TiMoN2 in P-3m1 / DFT-PBE / formation energy -0.9 eV/atom
Nb2RuCu in P4/mmm, no. 123 / MACE-MPA-0 (machine-learned potential) / formation energy 0.0 eV/atom
GeSc2S2Te2 in I-4m2, no. 119 / PET-MAD-S 1.6 (machine-learned potential) / formation energy -1.2 eV/atom
In4GaBP6 in Cm, no. 8 / DFT-PBEsol / formation energy -0.1 eV/atom
SnSi5Ge6 in P-4m2, no. 115 / DFT-r2SCAN / formation energy 0.1 eV/atom
Hg5Zn3S4Se4 in Cm / DFT-PBEsol / formation energy -0.4 eV/atom
AgInGe2O6 in R-3, no. 148 / PW91 (remark: doubtful: it includes the strain energy of another functional's geometry) / formation energy -1.3 eV/atom
ordered Mg0.375Cd0.25Zn0.375Se in Cmm2, no. 35 / DFT-r2SCAN / formation energy -1.0 eV/atom
ordered In0.75Ga0.25Te0.5Se0.5 in F222, no. 22 / DFT-PBEsol / formation energy -0.3 eV/atom
TiTaNi4 in F-43m, no. 216 / DFT-PBE / formation energy -0.3 eV/atom
TaW2MoSe8 in P-6m2, no. 187 / PBE+D3(BJ) / formation energy -0.6 eV/atom
ordered Hf0.75Zr0.25Se2 in I-42m, no. 121 / DFT-PBE (remark: doubtful: it includes the strain energy of another functional's geometry) / formation energy -1.1 eV/atom
CuSnZnO3 in P4mm, no. 99 / DFT (LDA) (remark: doubtful: it relaxed to a cell whose proportions differ from the given one's by over 8%) / formation energy -1.2 eV/atom
MnCoC2O6 in R-3, no. 148 / DFT (LDA) (remark: not the ground state) / formation energy -1.4 eV/atom
Bi3AlO6 in Cm, no. 8 / DFT-PBE / formation energy -1.5 eV/atom
Na4SrCS in P-6m2, no. 187 / SevenNet-l3i5 (machine-learned potential) / formation energy 0.0 eV/atom
Mn6Ni4Zn3 in I-43m, no. 217 / DFT-PBE / formation energy 0.1 eV/atom
HgZnSiTe4 in I-4, no. 82 / MS2 (remark: doubtful: it includes the strain energy of another functional's geometry) / formation energy -0.1 eV/atom
CsKMnF6 in Cmcm / PBE+U / formation energy -2.9 eV/atom
Sn2GeSiO8 in P2/m / DFT-PBE (remark: doubtful: it includes the strain energy of another functional's geometry) / formation energy -1.8 eV/atom
ordered Mo0.5W0.5Te2 in C2/m, no. 12 / rev-vdW-DF2 / formation energy -0.2 eV/atom
Co2NiSi6 in Immm, no. 71 / RPBE (remark: doubtful: it includes the strain energy of another functional's geometry) / formation energy -0.4 eV/atom
ordered W0.5Mo0.5SSe in P-3m1, no. 164 / PBE+D3(BJ) / formation energy -0.8 eV/atom
RuNi2Pb in Fm-3m / PET-OMat-S (machine-learned potential) / formation energy 0.4 eV/atom
Au2In6Bi in P-3m1, no. 164 / DFT-PBEsol / formation energy -0.1 eV/atom
FeCr3O7 in R-3 / PBE+U / formation energy -1.9 eV/atom
gamma titanium aluminide / TPSS (remark: doubtful: it includes the strain energy of another functional's geometry) / formation energy -0.4 eV/atom; vs observed: formation enthalpy -72.7 kJ/mol, or -0.377 eV per atom
ZrHfMoSi6 in P2 / MACE-MPA-0 (machine-learned potential) / formation energy -0.4 eV/atom
LaTaO4 in P-4m2 / SevenNet-l3i5 (machine-learned potential) / formation energy -2.9 eV/atom
Cu2PbPAs in P4mm / DFT-PBEsol / formation energy 0.1 eV/atom
Ru3NiSi4 in R3, no. 146 / DFT-PBE / formation energy -0.6 eV/atom
Ta2CSi in R-3m / DFT-r2SCAN / formation energy -0.4 eV/atom